Calculated properties

rVV10 predicts that cubic perovskite calcium zirconate has a cell length a of 4.148 Å. Measurements on CaZrO3 (Pm-3m) find a = 4.02 Å (diffraction).

BLYP predicts that Cu₂CoSnS₄ (copper cobalt tin sulfide) in I-42m has an E_f of -0.36 eV/atom.

vdW-DF2 gives ZrPd in Cmcm an E_f of -0.65 eV/atom. Experimentally, ZrPd (Cm) has a formation enthalpy of -122.6 kJ/mol (high-temperature mixing calorimetry at 1400 K).

OFR2 predicts that alpha-Sn in Fd-3m (remark: the same as without the splitting, since it has no polar mode) has a highest Γ-point phonon frequency including LO-TO splitting of 186 cm^-1. When Sn (Fd-3m) is measured, the zone-centre LO phonon is 200 cm⁻¹ (298 K, semiconducting form).